* Si5CGe4 (R3m), (11-20) surface, 3.8 Å film: DFT-LDA (remark: doubtful: it includes the strain energy of another functional's geometry) surface energy 0.9 J m⁻²
* layered Li2MnO3 (C2/m), N substituting for O (site 2 of 2), 1 in 18: r2SCAN+rVV10 total magnetization of the cell 1 Bohr magnetons, maximum local spin moment 2.479 Bohr magnetons
* wurtzite ZnO, (10-10) slab, 11.2 Å thick: WC EA 5.0 eV [experimental value: electron affinity 4.6 eV ((10-10) face)]
* ordered BiSbSe0.5Te2.5 (Pm): GLLB-SC m_e* 0.12 m_e
* TiMo (Cmmm), (100) slab, 4.8 Å thick: PET-OMat-S (machine-learned potential) surface energy 2.3 J m⁻²
* IrCo2Pt (I-4m2), (100) slab, 7.3 Å thick: DFT (PBEsol) mean nearest-neighbor separation 2.503 Å, distance between the top and bottom atomic planes of the slab 5.542 Å, separation of the closest pair of atoms 2.450 Å
* ordered Sn0.75Ge0.25Se (Cm), two-dimensional (2D) nanosheet, 1-layer-thick film: DFT (PBE) (remark: doubtful) ionization potential 3.8 eV
* ordered Si1.5Ge1.5N4 (C2): PBE+D3(BJ) (remark: doubtful: it includes the strain energy of another functional's geometry) E_form -0.6 eV atom⁻¹
* GaAlO3 (R32): HSE06@PBE computed max. energy gap near E_F 5.850 eV, computed E_gap (HOMO-LUMO) 5.850 eV [experimental value: GaAlO3 (alloy, R-3c): band gap 6.45 eV (film, XPS energy-loss onset)]
* Ga3Al2As3Sb2 (I-4m2), (100) surface, 8.4 Å film: SCAN (remark: doubtful: it includes the strain energy of another functional's geometry) surface energy 0.7 J m⁻²
* alpha-MoSi2, (001) slab, 3.9 Å thick: PET-OMat-S (machine-learned potential) surface energy 2.2 J m⁻²
* InGa2Al3N6 (P1), Mg atom occupying a Ga lattice site (Mg_Ga) (site 2 of 2), 1 out of 4: PET-OMAD-S (machine-learned potential) substitutional energy 1.0 eV
* ordered AlAs0.75Sb0.25 (Amm2), neutral vacant Al site (Va_Al) (next to 4 As), simulation box of 32 atoms: DFT (PBEsol) computed max. energy gap near E_F 0.779 eV, computed E_gap (HOMO-LUMO) 0.000 eV
* AlN (F-43m), (110) slab, 9.3 Å thick: DFT-LDA (remark: doubtful: it includes the strain energy of another functional's geometry) surface energy 2.6 J m⁻²
* In2Ga4As5Sb (P3m1), neutral vacant In site (Va_In) (next to 4 As), relative to the pure elements, supercell of 36 atoms: SevenNet-l3i5+D3(BJ) (machine-learned potential) formation energy E_f 1.5 eV
* PtSeTe (P3m1), two-dimensional (2D) nanosheet, 1-layer-thick film: r2SCAN meta-GGA (remark: doubtful) EA 4.8 eV
* Sn2GeSTe2 (P3m1): MACE-MPA-0 (machine-learned potential) average volume per atom 29 Å³/atom
* In3P2Sb (P3m1), Sn atom occupying a Sb lattice site (Sn_Sb), 1 out of 4: PET-OMat-S (machine-learned potential) substitutional energy 0.5 eV
* β-Sn3N4: r2SCAN meta-GGA (remark: doubtful) direction-averaged hole mass m_h (harmonic mean) 2.656 m_e
* Li4CdP2 (R-3m), (11-20) slab, 4.4 Å thick: r2SCAN meta-GGA ionization potential 3.9 eV
* ordered In0.5Ga0.5S, neutral vacant Ga site (Va_Ga) in a sheet, simulation box of 36 atoms: r2SCAN meta-GGA thickness between the outermost atoms 5.007 Å, average outward movement of the atoms coordinating the defect site -0.532 Å, largest displacement magnitude among host-lattice atoms 1.278 Å
* ordered Sr0.75Ca0.25Mg2 (P3m1): MACE-MPA-0 (machine-learned potential) compression modulus 26 GPa
* lonsdaleite (C), (0001) slab, 6.2 Å film with H-terminated surfaces: LAK ionization potential 3.7 eV
* ordered AlAs0.5P0.5 (P-4m2), neutral As on the P site (As_P), relative to the pure elements, supercell of 32 atoms: MACE-MPA-0 (machine-learned potential) formation energy E_f 0.3 eV
* Li2PdO2 (Immm), (010) slab, 5.7 Å thick: r2SCAN meta-GGA surface energy 0.8 J m⁻²
* HfAuGa (P-6m2): DFT (PBE) E_form -0.5 eV atom⁻¹
* TiMoN2 (P-3m1), (10-10) slab, 12.2 Å thick: DFT (PBE) (remark: doubtful: it includes the strain energy of another functional's geometry) surface energy 2.0 J m⁻²
* body-centered cubic W, (111) slab, 6.4 Å thick: DFT (PBE) work function φ 4.1 eV [experimental value: work function 4.49 eV (bcc, (111) face, mean of 11 values, field emission)]
* CsCl-type CsI (Pm-3m), neutral vacant I site (Va_I), simulation box of 32 atoms: HSE06 hybrid DFT computed max. energy gap near E_F 3.702 eV, computed E_gap (HOMO-LUMO) 0.341 eV, maximum local spin moment 0.006 Bohr magnetons [experimental value: undoped CsI (Pm-3m): band gap 6.2 eV]
* WCr2P3 (P-6m2), Nb atom occupying a Cr lattice site (Nb_Cr), 1 out of 8: rVV10 (remark: doubtful: it includes the strain energy of another functional's geometry) substitutional energy -0.5 eV
* MoReS4 (Pmmn): PBE+D3(BJ) average volume per atom 17 Å³/atom
* InBiF4 (P2_1): SevenNet-0 (machine-learned potential) (remark: doubtful: it relaxed to a cell whose proportions differ from the given one's by over 8%) average volume per atom 23 Å³/atom